Computed values

Co3NiSi4 (R3, rhombohedral), -3% biaxial (0001) strain at constant perpendicular cell length by GFN1-xTB (tight binding) → strain energy 27.88 meV atom⁻¹, mean in-plane stress σ_∥ (positive = tensile) -14.14 GPa
GaBPAs (R3m, rhombohedral) by MACE-MPA-0 (machine-learned potential) → shear modulus (VRH average) 47.92 GPa, E_VRH 122.0 GPa, elastic stiffness constant C11 159.1 GPa, elastic stiffness constant C12 56.79 GPa, elastic stiffness constant C13 42.69 GPa, elastic stiffness constant C33 203.9 GPa
AlInO3 (R3c, rhombohedral), -4.5% [11-20] uniaxial strain by MACE-MPA-0 (machine-learned potential) → strain energy 17.61 meV atom⁻¹, σ (uniaxial, tension positive) -11.50 GPa
fluorite CdF2 (Fm-3m, cubic), -4.5% [110] uniaxial strain by PBEsol+SOC → calculated energy gap 2.89 eV; vs observed: unstrained CdF2 (Fm-3m): band gap 8.0 eV (approximate)
SrTiO3 (P4mm, tetragonal) by DFT (PBE) → calculated density 4.978 g/cm³, mean distance to the closest neighbouring atom 2.071 Å, cell length a 3.923 Å, c 3.977 Å, average distance from the Sr site to its 4 nearest neighbors 2.708 Å; vs observed: SrTiO3 (isometric, Pm-3m): density 5.13 g/cm³ (single crystal)
cubic CsGeBr3 (Pm-3m) by PBEsol+D3 (remark: doubtful: the gap is so narrow that the bands may be inverted) → hole conductivity effective mass (directional harmonic mean) 0.025 m₀
Al4PAs3 (Amm2) by GFN1-xTB (tight binding) → volume per atom 21.5 Å^3/atom
AlNb4VN6 (P3m1) by DFT (PBEsol) → volume per atom 9.8 Å^3/atom
CdHgSe2 (P3m1) by Stillinger-Weber (force field) (remark: without LO-TO splitting) → top zone-centre optical mode 249 1/cm
ZrO2 (P42/nmc, tetragonal), (110) biaxial strain, ε = -1.2% by DFT (PBE) → low-frequency dielectric constant 64.3; vs observed: unstrained ZrO2 (tetragonal, P42/nmc): static permittivity 26 (ceramic, 298 K, at 100 kHz)
Ru2PtAg (P3m1, trigonal), (0001) biaxial strain, ε = +3% by WC → average DOS within approximately ±0.4 eV of the Fermi level 0.763 states/eV per atom
SrCaRu2O6 (I-42m, tetragonal), -2% [100] uniaxial strain by DFT (PBEsol) → calculated energy gap 0.00 eV
orthorhombic perovskite BaPbO3, -1% [100] uniaxial strain by DFT-LDA → calculated energy gap 0.34 eV
Sr2CoF6 (Cmce, orthorhombic) by PBE+U → cell length a 16.85 Å, b-axis lattice constant 5.779 Å, c 5.775 Å
Pd2TeSeS2 (P21) by rVV10 → volume per atom 22.7 Å^3/atom
ilmenite-type MgGeO3, at 3 GPa by DFT (PBEsol) → cell length a 4.939 Å, c 13.66 Å, calculated density 5.004 g/cm³, mean distance to the closest neighbouring atom 1.893 Å; vs observed: MgGeO3 (R-3) at ambient pressure: a = 4.937, c = 13.741 Å (298 K, X-ray powder diffraction); MgGeO3 (ilmenite, R-3) at ambient pressure: density 4.97 g/cm³
HfTiNi2Si4 (Pm, monoclinic) by DFT (PBE) → shortest Hf–neighbor distance in the first coordination shell 2.680 Å, longest Hf bond length in the first coordination shell 3.074 Å
CaMgSi (Pnma, orthorhombic) by HSE06 hybrid DFT → calculated smallest valence-to-conduction band gap at the same k-point 0.276 eV; vs observed: band gap 0.26 eV (photoemission)
CsPt2Se3 (R-3m, rhombohedral) by PET-MAD-S 1.6 (machine-learned potential) → volume per atom 29.4 Å^3/atom
PdNiSi2 (P21, monoclinic) by DFT (PBE) → volume per atom 13.1 Å^3/atom
MoFe3B3 (Cmcm, orthorhombic) by DFT (PBE) → volume per atom 9.2 Å^3/atom
cotunnite-type CaH2 by optB88-vdW → hole conductivity effective mass (directional harmonic mean) 1.678 m₀
PtSi5C5Sn (P3m1, trigonal) by DFT-LDA → average DOS within approximately ±0.4 eV of the Fermi level 0.119 states/eV per atom
C15 ZrFe2 (Fd-3m) by DFT (PBE) → average DOS within approximately ±0.2 eV of the Fermi level 0.763 states/eV per atom, spin polarization around the Fermi energy -15.16 %, maximum local spin moment 1.870 Bohr magnetons; vs observed: ordered moment 2.11 μB (for Fe, leaving out a diffuse negative magnetisation, at 4.2 K, by polarised neutron diffraction, on a single crystal)
Ni4FeRu3 (R-3m, rhombohedral), at 7.5 GPa by RPBE → volume per atom 12.1 Å^3/atom
WTiO4 (Pnc2, orthorhombic) by DFT (PBEsol) → cell length a 4.940 Å, b-axis lattice constant 4.618 Å, c 5.624 Å, calculated density 7.654 g/cm³, mean distance to the closest neighbouring atom 1.943 Å, shortest O–neighbor distance in the first coordination shell 1.928 Å
YAl3O6 (R3, rhombohedral), +2.4% [0001] uniaxial strain by r2SCAN meta-GGA → cell length a 4.999 Å, c 13.50 Å, calculated density 4.534 g/cm³, mean distance to the closest neighbouring atom 1.907 Å, shortest Al–neighbor distance in the first coordination shell 1.854 Å, longest Al bond length in the first coordination shell 2.002 Å
K3Mn2VO8 (P-3m1) by r2SCAN meta-GGA → net magnetization 0.43 μB/atom
GeIn (Pm-3m, cubic), constrained to the PdIn lattice by DFT (PBE) → calculated energy gap 0.00 eV
trigonal Te (P3121, trigonal), (11-20) biaxial strain, ε = -0.75% by PBE+D3(BJ) → strain energy 1.042 meV atom⁻¹, mean in-plane stress σ_∥ (positive = tensile) -0.714 GPa
PbBi (Pm-3m, cubic) by LAK (remark: doubtful) → energy per atom referenced to the P4/mmm structure 19.92 meV atom⁻¹
CoNiB (Ima2, orthorhombic), (001) biaxial strain, ε = -1.5% by DFT (PBE) → volume per atom 8.6 Å^3/atom